ilmenite-type LiAsO3: theory against experiment

Volume
- calculated, HSE06: 9.52 Å³/atom
- calculated, the RPA on the volume (on PBEsol's orbitals): 9.53 Å³/atom
- calculated, TM: 9.484 Å³/atom
- calculated, PBE: 10 Å³/atom
- calculated, r²SCANh: 9.38 Å³/atom
- calculated, AFQMC on the volume (with the RPA's size correction and r²SCAN's curve): 9.42 Å³/atom
- calculated, PET-OMat-S (machine-learned potential): 9.977 Å³/atom
- calculated, HSE06+D3: 9.1 Å³/atom
- calculated, LDA: 9.33 Å³/atom
- calculated, PBEsol: 9.643 Å³/atom
- calculated, r2SCAN: 9.49 Å³/atom
- calculated, SCAN: 9.424 Å³/atom
- calculated, SevenNet-l3i5 (machine-learned potential): 10.01 Å³/atom
- calculated, vdW-DF-cx: 9.892 Å³/atom
- expt.: 9.48 Å³/atom (diffraction)

Lattice constant a
- calculated, PBE: 4.894 Å
- calculated, LDA: 4.805 Å
- calculated, PBEsol: 4.846 Å
- calculated, r2SCAN: 4.816 Å
- expt.: 4.808 Å (diffraction)

Lattice constant c
- calculated, LDA: 13.89 Å
- calculated, PBE: 14.49 Å
- calculated, PBEsol: 14.22 Å
- calculated, r2SCAN: 14.12 Å
- expt.: 14.21 Å (diffraction)